1. indium(III) arsenide (InAs) (space group Cmcm): PET-MAD-S 1.6 (machine-learned potential) (remark: doubtful) cell volume per atom 23.8 Å³ per atom; vs experiment: InAs (F-43m): volume 27.79 Å³/atom (diffraction)
2. Cu₂In₄AsPSe₄ (space group C222): DFT-PBEsol formation energy -0.33 eV per atom
3. zinc metasilicate (ZnSiO₃) (space group R3c): vdW-DF hole eff. mass (directional harmonic avg.) 2.177 mₑ
4. Ti₂CuAl (space group Pmmm): DFT (LDA) DOS within ~0.2 eV of EF 0.902 states/eV per atom
5. B₅P₂AsSb₂ (space group P1), ordered, space group P1, 56% unlike pairs: hybrid DFT (HSE06) cell volume per atom 14.2 Å³ per atom
6. HfNbSeTe₃ (space group Pm): DFT-PBEsol (remark: doubtful: it includes the strain energy of another functional's geometry) formation energy -0.70 eV per atom
7. tetradymite-type Sb₂SeTe₂: hybrid DFT (HSE06) calculated band gap 0.20 eV; vs experiment: band gap 0.34 eV (296 K, optical transmission)
8. La₂Co₂PbGe₃Si₂ (space group C2): hybrid DFT (HSE06) DOS within ~0.4 eV of EF 0.280 states/eV per atom
9. CaS₂C₂O₆Cl₆ (space group R-3): PBEsol+D3(BJ) electron effective mass m* 1.62 mₑ
10. Co₅Al₆ (space group Immm): PET-OMat-S (machine-learned potential) lowest zone-centre optic mode frequency (negative when imaginary) 147.3 1/cm
11. silicon(II) sulfide (SiS) (space group Cmc2₁), [100] axis strained uniaxially by +1.5%: rVV10 cell volume per atom 22.5 Å³ per atom
12. Co₂Cu₂Ni (space group P-1), ordered, space group P-1, 50% unlike pairs: hybrid DFT (HSE06) net spin moment 0.96 μB/atom
13. GePt₂S₄Se₂ (space group P3m1): rev-vdW-DF2 formation energy -0.36 eV per atom
14. BaMgBi₂ (space group I4/mmm): SevenNet-0 (machine-learned potential) bulk elastic modulus 22 GPa
15. Ag₂CdSnS₂Se₂ (space group P1): PET-MAD-S 1.6 (machine-learned potential) cell volume per atom 26.5 Å³ per atom
16. CuPbSiP₃ (space group Cm): hybrid DFT (HSE06) (remark: doubtful: it includes the strain energy of another functional's geometry) formation energy 0.01 eV per atom
17. V2Pt3 (space group Cmcm), on the lattice of V2Ni3: PET-OMat-S (machine-learned potential) VRH shear modulus G 230.0 GPa, VRH-averaged elastic modulus E 618.0 GPa, νH 0.343, polycrystalline P-wave velocity 7.031 km s⁻¹, polycrystalline transverse sound velocity 3.433 km s⁻¹, θD from the mean sound velocity 505.9 K
18. MgPd₂O₃ (space group C2/m): PET-OMat-S (machine-learned potential) lowest zone-centre optic mode frequency (negative when imaginary) 89.29 1/cm
19. K₂TlNbO₄ (space group I-42m): GW (G0W0@PBEsol) calculated smallest valence-to-conduction band gap at the same k-point 5.113 eV
20. Ti₂Nb₂Ge₃ (space group R-3m): DFT (r2SCAN) calculated band gap 0.00 eV
21. HfRuFeGe (space group F-43m): DFT-PBEsol DOS within ~0.2 eV of EF 0.134 states/eV per atom
22. lead(II) tungstate (PbWO₄) (space group I4₁/amd): LAK electron effective mass m* 0.93 mₑ
23. Cd₂SnGeP₄ (space group P1): PET-OMat-S+D3(BJ) (machine-learned potential) formation energy -0.03 eV per atom
24. Ti₅Co₄Ag (space group P4/mmm), uniaxially strained by +1.5% along [110], zero transverse strain: DFT-PBEsol (remark: doubtful) net spin moment 0.27 μB/atom
25. In4B3As7 (space group R3m): DFT-PBEsol DOS within ~0.4 eV of EF 0.125 states/eV per atom
26. SrPb₂Te₃ (space group Immm): GW (G0W0@HSE06) calculated smallest valence-to-conduction band gap at the same k-point 1.896 eV
27. ReW₃S₄Te₄ (space group Pm): rev-vdW-DF2 cell volume per atom 21.8 Å³ per atom
28. FeIr₃Ga₂ (space group P4/mmm), under biaxial strain of +2% in the (110) plane: HLE17 net spin moment 0.69 μB/atom
29. C₁₄H₆Mn₂O₆ (space group P-1), at a pressure of 1.5 GPa: HSE06+D3 maximum first-shell bond length around hydrogen 1.077 Å, ΔV/V0 -9.751 %
30. C₁₃H₁₇F₂N₅O₂Pt (space group P-1): SevenNet-0+D3(BJ) (machine-learned potential) (remark: doubtful: it relaxed to a cell whose proportions differ from the given one's by over 8%; without LO-TO splitting) highest-frequency Γ mode without LO–TO splitting 3269 1/cm
31. Ru₆Cd₅P (space group Immm), at a pressure of 20 GPa: hybrid DFT (HSE06) calculated band gap 0.00 eV
32. CoGaGe (space group P4/nmm), +1.2% biaxial strain in the (001) plane: DFT-PBEsol calculated band gap 0.00 eV